- TaVMoCu in F-43m: vdW-DF2 volume 16.0 Å³ per atom
- Ta in Im-3m, cubic: PBEsol volume 17.7 Å³ per atom; vs measured: volume = 18.06 Å³/atom (diffraction)
- hafnium gallium nitride (Hf₂GaN) in R3m, rhombohedral, at 7.5 GPa: SCAN volume 14.5 Å³ per atom
- potassium beryllium arsenide (KBeAs) in P-6m2, hexagonal: r²SCAN volume 22.7 Å³ per atom